1. In<sub>2</sub>GaAlSe<sub>6</sub> in R3, rhombohedral: r2SCAN mean atomic volume 23 Å³/atom
2. Cu<sub>4</sub>Mn<sub>2</sub>SnPtS<sub>8</sub> in Amm2, orthorhombic: PBEsol mean atomic volume 18 Å³/atom
3. PtSn<sub>4</sub> in Ccce, orthorhombic: PBEsol mean atomic volume 23 Å³/atom; vs measured: volume 23.39 Å³/atom (diffraction)
4. MnFeGe<sub>2</sub> in P2<sub>1</sub>, monoclinic: PBE mean atomic volume 13 Å³/atom